We ran r2SCAN+U+rVV10 on WCl3 (No. 193) and found that its volume per atom is 25.2 Å3/atom.

We ran DFT (r2SCAN) on GdPtSb (No. 186) and found that its volume per atom is 22.9 Å3/atom.

We ran hybrid DFT (HSE06) on NaSr2IO6 (P21/c) and found that its volume per atom is 13.7 Å3/atom.

When MnRhTe (No. 216) is calculated with DFT (r2SCAN), the volume per atom is 19.3 Å3/atom.

Experimentally, Cs2SeCl6 (Fm-3m) has a volume of 30.00 Å³/atom (diffraction). When Cs2SeCl6 (No. 225) is calculated with DFT-PBE, the volume per atom is 33.7 Å3/atom.

We ran r2SCAN+U+rVV10 on K3Fe4Cl12 (No. 1) and found that its volume per atom is 23.7 Å3/atom.

When CeAl2C2 (No. 164) is calculated with DFT (r2SCAN), the volume per atom is 13.4 Å3/atom.

We ran DFT (r2SCAN) on EuPt2Al2 (P4/nmm) and found that its volume per atom is 19.1 Å3/atom.